According to r²SCAN+D4, tetragonal ZnAl2GeN4 [I-42m] has a volume of 10.8 Å³/atom.
According to r²SCAN+U, clinopyroxene SrCoGe2O6 has a volume of 12.6 Å³/atom.
According to r²SCAN+rVV10, orthorhombic Na2SnS2 [Pbcn] has a volume of 25.7 Å³/atom.
At the r2SCAN meta-GGA level, orthorhombic Au3PTe2S2 [Pmn2_1] (no spin) shows a volume of 26.6 Å³/atom.
At the r2SCAN meta-GGA level, monoclinic La5AlSi2O13 [P2_1/m] shows a volume of 14.2 Å³/atom.
At the r2SCAN meta-GGA level, trigonal Sc9Ga3O2 [P-3m1] shows a volume of 17.8 Å³/atom.
At the r2SCAN meta-GGA level, orthorhombic Al4CON2 [Pmn2_1] shows a volume of 10.7 Å³/atom.
According to r2SCAN meta-GGA, rhombohedral ZrTi4N2 [R-3m] has a volume of 13.9 Å³/atom.
At the r2SCAN meta-GGA level, hexagonal HfNiAl [P-62m] shows a volume of 15.4 Å³/atom.
At the HSE06 hybrid DFT level, orthorhombic Li2CdSnS4 [Pmn2_1] shows a volume of 22.9 Å³/atom. In experiments on Li2CdSnS4 (Pmn21), the volume is 22.48 Å³/atom (296 K, diffraction).
According to r2SCAN meta-GGA, monoclinic Sr5Al6 [C2/m] has a volume of 32.5 Å³/atom.
At the r2SCAN meta-GGA level, monoclinic La3Cu2In3 [C2/m] shows a volume of 25.9 Å³/atom.
At the r2SCAN meta-GGA level, orthorhombic Ag3AsSe4 [Pmn2_1] shows a volume of 25.3 Å³/atom.
According to revTPSS, hexagonal CaNi3Cu2 [P6/mmm] has a volume of 13.5 Å³/atom.
At the r2SCAN meta-GGA level, orthorhombic YNiGe2 [Cmcm] shows a volume of 17.6 Å³/atom.
According to r2SCAN meta-GGA, rhombohedral Zn2Ga2O5 [R3m] has a volume of 10.9 Å³/atom.
According to r²SCAN+rVV10, CsLaCdTe3 [Cmcm] has a volume of 39.3 Å³/atom. Experiment gives CsLaCdTe3 (Cmcm) a volume of 39.28 Å³/atom (293 K, diffraction).
At the HSE06 hybrid DFT level, cubic Zn2Ge3O8 [P4_332] shows a volume of 10.7 Å³/atom. Measurements on it find a volume of 10.65 Å³/atom (diffraction).
At the r2SCAN meta-GGA level, ZnAl2Se4 [Fd-3m] shows a volume of 21.2 Å³/atom. As measured, ZnAl2Se4 (I-4) has a volume of 23.58 Å³/atom (diffraction).
According to rev-vdW-DF2, orthorhombic SrBiO2Cl [Cmcm] has a volume of 20.0 Å³/atom.
According to r2SCAN meta-GGA, orthorhombic TmCo2Ga3 [Cmcm] has a volume of 15.3 Å³/atom.
At the r2SCAN meta-GGA level, BeSO4 [I-4] shows a volume of 11.6 Å³/atom. When BeSO4 (I-4) is measured, the volume is 11.59 Å³/atom (diffraction).
According to r2SCAN meta-GGA, rhombohedral Ba8V7O22 [R-3m] has a volume of 15.0 Å³/atom. When it is measured, the volume is 14.90 Å³/atom (diffraction).
At the r2SCAN meta-GGA level, L21 PrAg2In shows a volume of 22.6 Å³/atom. Measurements on it find a volume of 22.13 Å³/atom (diffraction).